{"formula": "TiSSe", "case": "point defect As(S) in a sheet, 1 in every 12 substituted", "xc": "GGA-PBEsol", "a-axis lattice constant [Å]": 3.414, "vertical height h between the lowest and highest atoms [Å]": 3.177, "average distance from the dopant site to its 3 nearest neighbors [Å]": 2.493, "relative variation of the area per atom [%]": -0.020}
{"formula": "RbW2O6", "sg": "#225", "case": "point defect V(Rb)^{0}, 36 atoms per supercell", "xc": "GGA-PBEsol", "remark": "doubtful", "N(E) within ~0.4 eV of EF [states/eV per atom]": 0.131}
{"formula": "B2 NiAl", "sg": "Pm-3m", "xc": "GGA-PBEsol", "cell volume per atom [Å³ per atom]": 11.7, "experiment": "volume = 11.96 Å³/atom (diffraction)"}
{"formula": "3R-molybdenum(IV) selenide", "case": "point defect S(Se) (site 2 of 2), 1 in every 24 substituted", "xc": "PET-MAD-S 1.6+D3(BJ) (machine-learned potential)", "ΔE_sub [eV]": -0.46}
{"formula": "β-Si3N4", "sg": "P63/m", "case": "neutral O interstitial, 28-atom cell", "xc": "PBEsol+D3(BJ)", "calculated widest gap in the density of states around EF [eV]": 3.678, "calculated HOMO-LUMO gap [eV]": 3.678, "experiment": "undoped Si3N4 (amorphous): band gap = 5.0 eV (approximate value)"}
{"formula": "wurtzite aluminium nitride", "case": "point defect S(N), 1 in every 18 substituted", "xc": "PBE+D3", "calculated widest gap in the density of states around EF [eV]": 3.948, "calculated HOMO-LUMO gap [eV]": 0.000, "experiment": "undoped AlN (wurtzite, P63mc): band gap = 6.2 eV (298 K)"}
{"formula": "ordered Sc0.75In0.25N", "sg": "#139", "xc": "GGA-PBE", "a-axis lattice constant [Å]": 4.564, "lattice parameter c [Å]": 9.164}
{"formula": "CoNi2", "sg": "#164", "case": "(0001) slab, 6.0 Å thick layer", "xc": "DFT-LDA", "workfunction [eV]": 5.24}
{"formula": "BiSb3S2Te4", "sg": "Cm", "xc": "PBE+D3(BJ)", "a-axis lattice constant [Å]": 7.240, "cell length b [Å]": 4.179, "lattice parameter c [Å]": 19.33}
{"formula": "Ta3Zr2NbSn2", "sg": "#6", "xc": "GGA-PBEsol", "cell volume per atom [Å³ per atom]": 19.2}
{"formula": "hexagonal-diamond germanium", "case": "point defect Cu(i)^{0}, 48-atom supercell, elemental reference states", "xc": "WC", "remark": "doubtful: it includes the strain energy of another functional's geometry", "formation energy E_f [eV]": 1.61}
{"formula": "GeSi2N4", "sg": "#227", "xc": "GGA-PBEsol", "static dielectric constant ε0": 12.5}
{"formula": "In2Bi", "sg": "P-6m2", "case": "(11-20) surface, 10.9 Å film", "xc": "r²SCAN", "remark": "doubtful: it includes the strain energy of another functional's geometry", "γ_surf [J/m²]": 0.28}
{"formula": "Cs2In2Br3F3", "sg": "#160", "xc": "DFT-LDA", "me* [m0]": 0.58}
{"formula": "rock-salt indium(III) nitride", "sg": "#225", "case": "(001) slab, 9.3 Å thick layer", "xc": "r²SCAN", "remark": "doubtful", "workfunction [eV]": 4.30}
{"formula": "RuO2 (ruthenium oxide)", "sg": "#205", "case": "point defect Cl(O), 1 in every 16 substituted", "xc": "PW91", "remark": "doubtful: it includes the strain energy of another functional's geometry", "ΔE_sub [eV]": 2.88}